HSE06 predicts that NaBaIn3P4 (P-43m) (remark: doubtful: the step to a band edge, which was taken from another method's bands, may not hold here) has a calculated energy band gap of 0.5 eV.

PW91 gives the (11-20) surface of MoRuN2 (P63/mmc) (7.2 Å film) a calculated energy band gap of 0.0 eV.

GGA-PBE predicts that the (0001) surface of α-Ga2O3 (R-3c) (6.7 Å film) has a calculated energy band gap of 3.2 eV. As measured, bulk Ga2O3 (α, corundum, R-3c) has a band gap of 5.1 eV.

r²SCAN gives TiOBr (Pmmn) a calculated energy band gap of 0.0 eV. Measurements on it find a band gap of 1.65 eV.

SCAN gives antifluorite K2PtCl6 (Fm-3m) a calculated energy band gap of 2.2 eV.

PBE0 predicts that YSc4GaN6 (C2) has a calculated energy band gap of 2.3 eV.

GGA-PBEsol gives zinc-blende AlP a calculated energy band gap of 1.4 eV. Experiment gives AlP (F-43m) a band gap of 2.45 eV (300 K, indirect absorption edge).

HSE06 predicts that a (110) slab of Si (7.7 Å film with H-terminated surfaces) has a calculated energy band gap of 1.9 eV. As measured, bulk Si (diamond cubic, Fd-3m) has a band gap of 1.12 eV (300 K, absorptance spectroscopy with Tauc analysis).

HSE06+D3(BJ) predicts that Al3GaP3As (Cm) has a calculated energy band gap of 2.2 eV.

GGA-PBE predicts that HfZr3Au6In6 (I-42m) has a calculated energy band gap of 0.0 eV.

GGA-PBE predicts that a (001) slab of orthorhombic LaLuO3 (11.6 Å thick film) has a calculated energy band gap of 3.1 eV. Experiment gives bulk LaLuO3 (perovskite, Pnma) an optical gap of 5.6 eV.

GGA-PBEsol gives Ge2N2O (Cc) a calculated energy band gap of 2.6 eV.

r²SCAN predicts that GaB5As6 (Cm) has a calculated energy band gap of 0.7 eV.

PW91 gives a (11-20) slab of SnGe4C (P3m1) (3.9 Å thick film) a calculated energy band gap of 0.0 eV.

PBEsol+D3(BJ) predicts that AlBNAs (P-6m2) has a calculated energy band gap of 0.5 eV.

HSE03 predicts that SiC (P-6m2) has a calculated energy band gap of 1.2 eV. Measurements on SiC (4H, P63mc) find a band gap of 3.26 eV (300 K).